DFT results

## tetragonal Si1 Ta1 [I-4m2]
DFT-PBEsol results
atomic volume: 16 A^3/atom

## trigonal Li2 Nb6 O30 Ti7 [P3], -3% uniaxial strain along [1-100]
PET-OMat-S+D3(BJ) (machine-learned potential) results
atomic volume: 12 A^3/atom

## monoclinic Ba2 Cl2 O2 Zn1 [C2/m]
DFT-PBEsol results
atomic volume: 23 A^3/atom

## hexagonal Te1 Zn1 [P6_3mc], started as P63mc (form 2)
PBEsol+D3 results
atomic volume: 27 A^3/atom
lab value: Te1 Zn1 (F-43m): volume 28.22 Å³/atom (diffraction)

## tetragonal Hf1 Sc3 Zn4 [P4/mmm]
MACE-MPA-0 (machine-learned potential) results
atomic volume: 18 A^3/atom

## rhombohedral Al1 Bi2 O6 Ti1 [R3]
optPBE-vdW results
atomic volume: 12 A^3/atom

## rhombohedral C3 Hf1 Nb1 Ta2 [R3m]
DFT-r2SCAN results
atomic volume: 13 A^3/atom

## triclinic C8H10N2O6 [P1]
rVV10 results
atomic volume: 9 A^3/atom
lab value: volume 9.63 Å³/atom (293 K, diffraction)

## LiH3NCl [P21]
r²SCAN+D3(BJ) results
atomic volume: 11 A^3/atom

## monoclinic O4 Ru1 [C2/c], -1.5% uniaxial strain along [100]
r²SCAN+D3(BJ) results
atomic volume: 14 A^3/atom

## Ta3TiRh4Cu16 [P-43m], at 6 GPa
DFT-PBEsol results
atomic volume: 12 A^3/atom

## rhombohedral Fe2 Sb3 [R-3c], -1.5% biaxial strain in the (0001) plane
r²SCAN+rVV10 results
remark: doubtful
atomic volume: 20 A^3/atom

## tetragonal Al1 Ir2 Mn1 [P4/mmm]
DFT-r2SCAN results
atomic volume: 14 A^3/atom

## Li2SnTe3 [Imm2]
MS2 results
atomic volume: 32 A^3/atom

## cubic B12 Zr1 [Fm-3m], +2.4% biaxial strain in the (111) plane
DFT-r2SCAN results
atomic volume: 8 A^3/atom
lab value: unstrained B12 Zr1 (Fm-3m): volume 7.82 Å³/atom (293 K, diffraction)

## Fe3NiS6 [R-3]
PET-OMat-S (machine-learned potential) results
atomic volume: 15 A^3/atom

## triclinic O4 Rb4 Si1 [P-1]
MACE-MPA-0 (machine-learned potential) results
atomic volume: 21 A^3/atom

## tetragonal Au1 Ba2 O6 Y1 [P4/mmm], P4/mmm order with 33% unlike pairs
r²SCAN+D3(BJ)-ATM results
atomic volume: 15 A^3/atom

## CsRbCd2SbP [P-3m1]
SOGGA results
atomic volume: 34 A^3/atom

## cubic Co2 U1 [Fd-3m]
DFT-r2SCAN results
atomic volume: 14 A^3/atom
lab value: volume 14.16 Å³/atom (diffraction)

## cubic In2 O1 Ti6 [Fm-3m]
SevenNet-0 (machine-learned potential) results
atomic volume: 16 A^3/atom

## orthorhombic As4 Cd2 Ge1 Sn1 [Fmm2]
DFT-r2SCAN results
atomic volume: 27 A^3/atom

## D024 ZrPd3 [P6_3/mmc]
MACE-MPA-0 (machine-learned potential) results
atomic volume: 16 A^3/atom
lab value: volume 15.74 Å³/atom (diffraction)

## orthorhombic Ag1 Cu1 Ga2 Se4 [Aem2]
DFT-PBEsol results
atomic volume: 23 A^3/atom

## tetragonal TaRu, at 4 GPa
LAK results
atomic volume: 16 A^3/atom
lab value: TaRu (P4/mmm) at ambient pressure: volume 15.79 Å³/atom (diffraction)

## KSrAs [P4/nmm]
DFT-r2SCAN results
atomic volume: 38 A^3/atom

## Ta2MoPd9 [P4/mmm]
DFT-PBEsol results
atomic volume: 15 A^3/atom

## In3Ga2P5 [P4/mmm]
DFT-PBEsol results
atomic volume: 20 A^3/atom

## orthorhombic Fe3 Mn2 Pd3 [Pmmm], -1.6% biaxial strain in the (001) plane
DFT-r2SCAN results
remark: not the ground state
atomic volume: 14 A^3/atom

## TaTi3Co12 [Immm], at 3 GPa
DFT-r2SCAN results
remark: doubtful
atomic volume: 12 A^3/atom

## YCuPbS3 [P21/m]
DFT-r2SCAN results
atomic volume: 22 A^3/atom

## monoclinic Co2 Mn13 [C2/m]
DFT-PBEsol results
remark: doubtful
atomic volume: 10 A^3/atom